Calculated properties

PBE gives Mn3SnN [R-3m] (+2.4% biaxial strain in the (0001) plane) a lattice constant a of 5.689 Å, a lattice constant c of 6.984 Å, a density of 7.571 g/cm³, a mean distance to the nearest neighbour of 2.179 Å, a shortest distance from N to its first shell of neighbours of 2.013 Å and a longest distance from N to its first shell of neighbours of 2.013 Å. r2SCAN predicts that monoclinic KCuH2O2 [C2] (at 2.5 GPa) (remark: doubtful) has a hole mass (harmonic mean over directions) of 4.235 m_e. r2SCAN+rVV10 gives BaSn3O4 [Cm] (on the lattice of PbSn3O4) a mean electron mass of 2.31 electron masses. HSE06@PBE predicts that β-quartz germanium dioxide [P6_222] has a computed band gap of 5.10 eV. Experimentally, GeO2 (rutile, P42/mnm) has a band gap of 4.68 eV (10 K, optical absorption). vdW-DF-C09 gives tetragonal ordered BaZr0.5Hf0.5O3 [P4/mmm] (remark: doubtful: it includes the strain energy of another functional's geometry) an energy of formation of -3.79 eV per atom. PBEsol gives Sc3In2N5 [I4/mmm] a lattice constant a of 3.209 Å, a lattice constant c of 22.89 Å, a density of 6.120 g/cm³ and a mean distance to the nearest neighbour of 2.238 Å. PET-MAD-S 1.6 (machine-learned potential) predicts that monoclinic ordered Cd0.75Zn0.25Se [Cm] has an energy of formation of -0.78 eV per atom. PBE predicts that tetragonal ordered Ge0.5Sn0.5O2 [P-4m2] (on the lattice of HfSnO4) (remark: doubtful) has a lowest optical phonon at the zone centre (negative if imaginary) of -58.77 cm⁻¹.